Computed values

formula	symmetry	case	method	remark	result	measured
Mg3CdHg2Te6 (magnesium cadmium mercury telluride)	Pm	-	SevenNet-l3i5 (machine-learned potential)	-	ΔH_f -0.6 eV per atom	-
TiMoAl2	Amm2	-	DFT-PBEsol	-	average volume per atom 15 Å³/atom	-
NbN	Fm-3m	-	rev-vdW-DF2	without LO-TO splitting	maximum zone-center phonon frequency (no LO-TO splitting) 399 cm-1	-
ScLuTi2O6 (scandium lutetium titanium oxide)	P-3m1	-	DFT-PBE	-	ΔH_f -3.2 eV per atom	-
GeScSbTe4	-	free-standing 2D crystal	DFT-PBEsol	-	directionally averaged hole effective mass (harmonic mean) 0.212 m0	-
Mo7CrN8 (molybdenum chromium nitride)	P3m1	biaxially strained by +2.4% in the (0001) plane	WC	doubtful: the average over energy may be far from the value at the Fermi level itself, and can even change the other way	density of electronic states g(E) within roughly 0.4 eV on either side of the Fermi level 0.423 states/eV per atom	-
TiNbFe4 intermetallic	F-43m	-	SevenNet-0 (machine-learned potential)	-	G_H 52.98 GPa; Young's modulus (Voigt–Reuss–Hill average) 140.8 GPa; stiffness matrix element C11 201.0 GPa; stiffness matrix element C12 105.5 GPa; stiffness matrix element C44 56.80 GPa; Poisson's ratio (Voigt–Reuss–Hill average) 0.329	-
ZrTiS2Se2	-	free-standing 2D crystal, uniaxially strained in-plane by +2%, normal to a shortest lattice vector, remaining dimensions unchanged	DFT-PBEsol	-	E_strained − E_unstrained 3.269 meV/atom; 2D uniaxial stress σ (positive in tension) 1.429 N/m	-
Ni4Zn	R-3m	-2.4% uniaxial strain along [0001]	DFT-PBE	-	average volume per atom 11 Å³/atom	-
Mg7ZnSe8 (magnesium zinc selenide)	Cmmm	-	DFT-r2SCAN	-	average volume per atom 20 Å³/atom	-
Bi4O4Cl3Br	Amm2	-	PBE+D3(BJ)	-	effective mass of electrons 0.39 m0	-
Ti3Pt3Ge2Si	I-4m2	biaxially strained by +4.5% in the (001) plane	GLLB-SC	doubtful	effective mass of electrons 0.50 m0	-
TaCo3	P63/mmc	at 5 GPa	DFT-PBEsol	-	N(E_F) 0.814 states/eV per atom; H − H(R-3m) 6.83 meV/atom	-
Al4NPAs2	Pmm2	-	PBE+D3(BJ)	-	ΔH_f 0.1 eV per atom	-
thenardite (Na2SO4)	Fddd	+3% biaxial strain in the (001) plane	DFT-r2SCAN	-	effective mass of electrons 0.53 m0	-
metallic rhodium	-	-	DFT (LDA)	-	stiffness matrix element C44 222.6 GPa	C44 = 184 GPa (single crystal)
Cd3Be3SSe5	P3m1	-	MACE-MPA-0+D3(BJ) (machine-learned potential)	without LO-TO splitting	maximum zone-center phonon frequency (no LO-TO splitting) 568 cm-1	-
Zn2PBr	-	free-standing 2D crystal	PBE0@PBE	-	computed smallest valence-to-conduction band gap at the same k-point 2.018 eV	-
AuPd3Sn4 intermetallic	C2/m	-	DFT-PBE	-	density of electronic states g(E) within roughly 0.2 eV on either side of the Fermi level 0.499 states/eV per atom	-
Sn3GeO8	Cmmm	-1% uniaxial strain along [001]	PET-MAD-S 1.6 (machine-learned potential)	-	average volume per atom 11 Å³/atom	-
GeSi3O8	C2/m	ε = +2% along [001], all other strain components zero	DFT-HSE06	-	computed smallest valence-to-conduction band gap at the same k-point 5.588 eV	-
rhombohedral potassium niobium oxide	R3m	+2% [0001] uniaxial strain	DFT-PBE	without LO-TO splitting	maximum zone-center phonon frequency (no LO-TO splitting) 606 cm-1	unstrained KNbO3 (R3m): highest zone-centre phonon = 600 cm⁻¹ (A1(TO) frequency)
ZnPt2In3 intermetallic	R3m	-	SCAN	-	average volume per atom 20 Å³/atom	-
In3AlSbAs3	Pmm2	-	PET-MAD-S 1.6 (machine-learned potential)	-	average volume per atom 29 Å³/atom	-
Sc3AlN4 (scandium aluminum nitride)	R-3m	-	HSEsol	-	computed bandgap energy 1.2 eV	-
Ta5SiC6	P31m	-	MACE-MPA-0 (machine-learned potential)	-	ΔH_f -0.2 eV per atom	-
K4Zr3V2O12	P-3m1	-	PBE+U	-	average volume per atom 14 Å³/atom	-
sulphur	Pmma	-	revPBE+SOC	-	computed bandgap energy 0.0 eV	S (native sulfur, Fddd): band gap = 2.6 eV (approximate)
MgCdSnGeO6	R3	-	DFT (LDA)	-	effective mass of electrons 0.23 m0	-
InGaN2 (indium gallium nitride)	Cm	-1% [001] uniaxial strain	GFN1-xTB (tight binding)	-	average volume per atom 15 Å³/atom	-
Ga4TeSeS2	P3m1	-	PBE+D3(BJ)	without LO-TO splitting	maximum zone-center phonon frequency (no LO-TO splitting) 325 cm-1	-
W4Cr intermetallic	R-3m	biaxially strained by -3% in the (11-20) plane	DFT-PBE	-	density of electronic states g(E) within roughly 0.2 eV on either side of the Fermi level 0.549 states/eV per atom; E_strained − E_unstrained 48.55 meV/atom; half-trace of the in-plane stress tensor (compression negative) -17.62 GPa	-